Simulation summary

Ti2Pd3 (space group Cmcm) by PET-OMat-S (machine-learned potential) -> mean atomic volume 15.7 A^3/atom [measured: volume = 15.33 Å³/atom (diffraction)]